Crystal; Space group; System; lab value; Functional; Remark; Result
Ti2Tl6O7; C2/m; start: HSE06; -; G₀W₀@HSE06 with spin-orbit coupling; -; calculated VBM–CBM gap 2.5 eV
VCrO4; C2/m; -; -; r2SCAN+U; -; net magnetic moment μ 0.5 μB/atom
SrMo5O8; P21/c; (011) surface; -; r2SCAN; -; surface formation energy 1.1 J m-2
MgHBr; R-3m; (0001) face; -; r2SCAN+rVV10; -; surface formation energy 0.1 J m-2
GaInPt2Ta2; P-4m2; -; -; r2SCAN; -; incompressibility 184 GPa
MnBaO3; Pnma; temperature: 300; -; r2SCAN; without scattering by spins; "largest eigenvalue of κ_lat (r2SCAN, phonon BTE, T = 300 K) 30.77 W/m·K; isotropic average of the lattice thermal conductivity tensor at 300 K without isotopic disorder (phonon Boltzmann equation, r2SCAN meta-GGA) 12.20 W/m·K; r2SCAN-BTE κ_l ∥ a at 300 K 30.77 W/m·K; BTE-calculated b-direction phonon thermal conductivity κ_ph at 300 K in r2SCAN 2.33 W/m·K; phonon thermal conductivity along the c axis at 300 K from r2SCAN Boltzmann transport calculations 2.47 W/m·K"
MgTiN2; R-3m; -; -; HSE06; -; calculated minimum vertical gap between the valence and conduction bands 2.56 eV
Ti3CaN4; R-3m; -; -; PBEsol; -; incompressibility 240 GPa
In2MgS4; Fd-3m; -; volume = 21.80 Å³/atom (diffraction); HSE06; -; volume 22 Å³ per atom
HfTa2Nb5; R3m; -; -; isotropic Eliashberg theory in r2SCAN; -; T_c (isotropic Migdal–Eliashberg) 11.6 K
LaTe2; P4/nmm; -; -; r2SCAN+rVV10; -; E_form -1.6 eV atom⁻¹
Cu4SiAsSe4; I-4; -; -; r2SCAN; -; volume 20 Å³ per atom
Nb4Hf4AgBa4Rb3O24; P-43m; -; -; r2SCAN; -; "shear modulus G 109 GPa; elastic modulus (E) 271 GPa"
Mg4Se3S; R-3m; -; -; r2SCAN+rVV10; -; "shear modulus G 50 GPa; elastic modulus (E) 122 GPa"
Al3Cu; Cmcm; -; -; r2SCAN, from the optical spectrum; -; plasma frequency of the conduction electrons 6.50 eV
CaLi2H4; Pnma; -; -; DD-RSH-CAM; -; calculated DD-RSH-CAM minimum direct gap minus fundamental gap 0.00 eV
W3Se2S4; P-3m1; -; -; r2SCAN+D4; -; "mass density 8.11 g/cc; formation energy ΔE_cp relative to the most competing phases 12 meV/atom"
RuTiYO6; P2/c; -; -; HSE06; without LO-TO splitting; ω_max(Γ) 757 cm⁻¹
Bi2SeS2; R-3m; temperature: 900, carriers: holes, doping: 19; -; r2SCAN; -; calculated band gap including spin-orbit coupling 0.40 eV
HgSiO3; P63/m; -; -; r2SCAN0; without LO-TO splitting; ω_max(Γ) 1102 cm⁻¹
c-Zr3N4; I-43d; -; -; r2SCAN; -; net magnetic moment μ 0.0 μB/atom
Mo2Er2O7; P21; -; -; r2SCAN+U, quasi-harmonic to first order; -; "α_V/3 (300 K, r2SCAN+U) 5.8 ×10⁻⁶ K⁻¹; mean α_L (r²SCAN+U, 300–1000 K) 6.9 ×10⁻⁶ K⁻¹; average Grüneisen parameter at 300 K (r2SCAN+U) 0.99; thermal pressure coefficient (∂P/∂T)_V at 300 K (r2SCAN+U) 2.61 MPa/K"
PtNiMg4; I422; -; -; r2SCAN; -; volume 18 Å³ per atom
PtRh3Y3LaSbTe3; R3m; -; -; r2SCAN+rVV10; -; E_form -1.2 eV atom⁻¹